Calculated properties

[PBEsol] Ag1 O3 Ta1 (C2/m), +0.8% biaxial strain in the (010) plane: static εr = 14.1; vs experiment: unstrained Ag1 O3 Ta1 (R3c): static permittivity = 150 (powder, dielectric measurement at 1 MHz)
[PBEsol] Hg1 Pb2 S5 Sn2 (Cm), -0.75% biaxial strain in the (010) plane: energy relative to the unstrained structure = 0.964 meV/atom, average in-plane normal stress (+ tensile, − compressive) = -0.853 GPa